Calculated properties

crystal	space group	case	experimental value	functional	remark	result
(112̄0) Al₃BAs₄ surface	R3m	3.8 Å slab	-	hybrid DFT (HSE06)	-	electron affinity (EA) 3.61 eV
epsilon-HfH₂	-	-	-	LDA (VWN)	-	DOS within ~0.2 eV of EF 0.169 states/eV per atom
CoNi4Si10	Immm	neutral Ni vacancy (site 1 of 2), 30-atom cell, from the pure elements	-	PET-OMat-S (machine-learned potential)	-	formation energy 2.51 eV
Zr₂HfCN₂	Immm	neutral N vacancy (VN), 30 atoms/cell	-	DFT (PBE)	-	mean outward displacement of first-shell atoms from the defect site 0.070 angstrom; maximum host-atom displacement 0.082 angstrom
Zn5S2Se2Te	Imm2	-	-	DFT (PBEsol)	-	ΘD (elastic) 284.9 K
hafnium zirconium nitride Hf₅ZrN₆	P6̄m2	-	-	DFT (r2SCAN)	-	DOS within ~0.4 eV of EF 0.233 states/eV per atom
(112̄0) PbSb2O6-type CaSb₂O₆ surface	P3̄1m	5.3 Å slab	-	r2SCAN+D4	-	ionization energy 7.20 eV
SnBiSbTe4	C2/m	-	-	r2SCAN+rVV10	-	electron band mass 0.16 m0
cesium potassium gallium chloride CsK₂GaCl₆	Fm3̄m	-	-	PET-OMat-S (machine-learned potential)	doubtful: the cell and its end members may not have kept one structure	mixing energy relative to Cs₃GaCl₆ and K₃GaCl₆ in the Fm3̄m structure 62.66 meV atom⁻¹
InGaAs2	P3m1	(11-20) surface, 6.3 Å film	-	DFT-LDA	doubtful: it includes the strain energy of another functional's geometry	surface energy σ 0.63 J m-2
GeSSe	P3m1	isolated sheet, 1-layer slab	-	PBE+D3(BJ)	doubtful	electron affinity (EA) 5.48 eV
Ni-In compound NiIn₂	Fm3̄m	neutral H interstitial (Hᵢ), 24-site supercell, μ_Ni at the Ni-rich limit	-	DFT (PBEsol)	-	formation energy 0.30 eV
(001) rock-salt SrO surface	-	7.8 Å slab	-	hybrid DFT (HSE06)	-	ionization energy 4.53 eV
AlInAsSb	P3m1	Te-for-Sb substitution (TeSb), 1 out of 9	-	DFT (PBEsol)	doubtful	DOS within ~0.4 eV of EF 0.136 states/eV per atom
Ru-Co-Al compound RuCoAl₁₂	Amm2	-	-	DFT (r2SCAN)	-	DOS within ~0.4 eV of EF 0.320 states/eV per atom
Pb₄SSeTe₂	C2/m	-	-	PET-OMAD-S (machine-learned potential)	-	compression modulus 47 GPa
CdO	Fm-3m	(001) surface, 14.1 Å film	CdO (Fm-3m): mean surface energy 0.5 J/m² (rough surface enthalpy from heat of dissolution of powder, heat of solution calorimetry)	DFT-LDA	doubtful: it includes the strain energy of another functional's geometry	surface energy σ 0.89 J m-2
Mg4SnSiO8	P2/m	neutral Mg vacancy (5-fold site), 28-atom cell	-	DFT (PBE)	-	mean outward displacement of first-shell atoms from the defect site 0.160 angstrom; maximum host-atom displacement 0.480 angstrom
silver copper oxide AgCu₃O₂	R3̄m	-	-	DFT (PBEsol)	-	cell length a 5.604 angstrom; ρ_calc 6.643 g/cm^3; mean nearest-neighbour distance 1.887 angstrom; average bond length from Ag to its 2 closest atoms 2.192 angstrom
Mg-In-Pt-Zn compound MgInPt₂Zn₂	Imm2	-	-	DFT (PBE)	-	DOS within ~0.4 eV of EF 0.286 states/eV per atom
R8 Si	-	As at a substitutional site (AsSi) (site 1 of 2), 1 out of 32	-	DFT (r2SCAN)	-	theoretical HOMO-LUMO energy gap ΔEHL 0.000 eV
gallium aluminum indium oxide Ga₂AlInO₆	R3	Si-for-Ga substitution (SiGa) (site 2 of 2), 1 out of 8	-	PET-OMat-S (machine-learned potential)	-	substitutional energy -0.69 eV
barium strontium niobium oxide Ba₃SrNb₂O₉	P3̄m1	La-for-Ba substitution (LaBa) (12-fold site), 1 out of 6	-	DFT (PBEsol)	doubtful: the moment doesn't fit the electron count, so bands are partly filled on this k-mesh	net spin magnetic moment per cell 0.501 μB; largest local spin magnetic moment μ_spin 0.140 μB
SnSi₅C₆	C2	neutral C antisite on the Si site (CSi) (site 1 of 3), 36 atoms per supercell, pure elements as reference	-	PBEsol+D3	doubtful: it includes the strain energy of another functional's geometry	formation energy 4.08 eV
aluminum oxide Al₂O₃	R3m	neutral Al vacancy (VAl) (6-fold site), 35 atoms/cell	-	AM05	-	net spin magnetic moment per cell 2.992 μB; largest local spin magnetic moment μ_spin 0.496 μB
molybdenum nitride MoN	P6₃/mmc	Ti-for-Mo substitution (TiMo) (site 1 of 2), -0.8% biaxial strain in the (0001) plane, 1/16 doping	-	DFT (PBEsol)	-	DOS within ~0.4 eV of EF 0.355 states/eV per atom
Pt-Sn compound PtSn₄	Ccce	-	volume 23.39 Å³/atom (diffraction)	DFT (PBE)	-	volume 24.6 Å³ per atom
(111) L12 Pd₃Au surface	Pm3̄m	4.5 Å slab	-	DFT (PBE)	-	DOS within ~0.2 eV of EF 1.605 states/eV per atom
SnSi11	R3	-	-	DFT-LDA	-	cell length a 6.687 angstrom; cell parameter along the c axis 19.16 angstrom
molybdenum telluride MoTe₂	-	isolated sheet	-	DFT-LDA	-	electron affinity (EA) 3.90 eV
W3S4Se2	Cm	sheet, 2 layers	-	DFT-LDA	-	harmonic mean of the directional hole effective masses 0.967 m0
SnGe7Si2	Cm	-	-	GFN1-xTB (tight binding)	-	DOS within ~0.4 eV of EF 0.082 states/eV per atom